Calculated properties

r2SCAN predicts that luzonite-type In0.75Ga0.25As (P-43m) has an average volume per atom of 27.0 Å³/atom.

r2SCAN gives ordered Sn0.5Si0.5O2 (Pmma) (external pressure of 4.5 GPa) an average volume per atom of 21.3 Å³/atom.

MACE-MPA-0+D3(BJ) (machine-learned potential) gives Zr3Si3N8 (R3) (uniaxial strain ε = -1% along [0001]) an average volume per atom of 11.5 Å³/atom.

PBEsol gives ordered InTe0.5S0.5 (R-3m) (external pressure of 1.5 GPa) an average volume per atom of 24.5 Å³/atom.

When unstrained SrRuO3 (Pnma) is measured, the volume is 12.08 Å³/atom (diffraction). PET-OMat-S (machine-learned potential) gives orthorhombic perovskite SRO (biaxial ε_∥ = +2.4%, (100) plane) an average volume per atom of 12.7 Å³/atom.

PET-OMat-S (machine-learned potential) gives ordered Ge0.375Si0.625 (Pm) an average volume per atom of 21.6 Å³/atom.

SevenNet-0 (machine-learned potential) gives ZrMo3Fe3Si6 (Cmm2) (external pressure of 5 GPa) (remark: not the ground state) an average volume per atom of 13.7 Å³/atom.

RPBE predicts that Sc3LaO6 (R3) has an average volume per atom of 13.3 Å³/atom.